monoclinic Ca5Mn3As2F10 (Cm)
functional: r2SCAN+U
volume per atom: 15.3 Å³/atom

trigonal RaBa3Ta2O9 (P-3m1)
functional: r2SCAN
volume per atom: 17.4 Å³/atom

hexagonal SrAu2 (P6/mmm)
functional: r2SCAN
volume per atom: 25.4 Å³/atom
experimental value: SrAu2 (Imma): volume = 24.15 Å³/atom (diffraction)

hexagonal ScTaC2 (P63/mmc)
functional: r2SCAN
volume per atom: 11.7 Å³/atom

rhombohedral ZnIn2S4 (R3m)
functional: r2SCAN
volume per atom: 23.2 Å³/atom
experimental value: volume = 22.65 Å³/atom (diffraction)

tetragonal LiIrP (P4/nmm)
functional: r2SCAN
volume per atom: 15.1 Å³/atom

monoclinic ordered Cs0.2Rb0.8F (C2/m)
functional: r2SCAN
volume per atom: 25.6 Å³/atom

monoclinic LaO(OH) (P21)
functional: r2SCAN+D4
volume per atom: 13.2 Å³/atom

triclinic Cd8Mn5I26 (P-1)
functional: r2SCAN+rVV10
volume per atom: 36.4 Å³/atom

tetragonal AuAl5Po8 (P-42m)
functional: r2SCAN+rVV10
volume per atom: 33.6 Å³/atom

tetragonal RbAgS2 (P4/mbm)
functional: r2SCAN+rVV10
volume per atom: 26.0 Å³/atom

monoclinic FeO (C2/m)
functional: r2SCAN+U
volume per atom: 10.4 Å³/atom
experimental value: FeO (R-3m): volume = 10.07 Å³/atom (8 K, diffraction)

alpha-Co2SiO4
functional: r2SCAN+U
volume per atom: 10.6 Å³/atom
experimental value: volume = 10.56 Å³/atom (300 K, diffraction)

tetragonal FeGa2Ge (P42/mnm)
functional: r2SCAN+rVV10
volume per atom: 15.6 Å³/atom

NH4Se3F (P-1)
functional: r2SCAN+D4
volume per atom: 14.7 Å³/atom

tetragonal NiMnF4 (I41md)
functional: r2SCAN+U
volume per atom: 12.2 Å³/atom

triclinic AgFe3Se5 (P1)
functional: HSE06
volume per atom: 25.0 Å³/atom

CaAlTaO5 (C2/c)
functional: PBE
volume per atom: 13.0 Å³/atom
experimental value: CaAlTaO5 (P21/c): volume = 12.47 Å³/atom (170 K, diffraction)

orthorhombic Li4SmHg3 (Cmcm)
functional: r2SCAN
volume per atom: 20.5 Å³/atom

hexagonal Zr2Te (P63/mmc)
functional: r2SCAN
volume per atom: 24.6 Å³/atom

tetragonal LuFe2P2 (I4/mmm)
functional: r2SCAN
volume per atom: 13.1 Å³/atom

orthorhombic SrTaF7 (Cmcm)
functional: r2SCAN
volume per atom: 19.6 Å³/atom

Ba2PdI4 (P4/mmm)
functional: r2SCAN+rVV10
volume per atom: 39.5 Å³/atom

HgS2O7 (P21/c)
functional: r2SCAN
volume per atom: 14.1 Å³/atom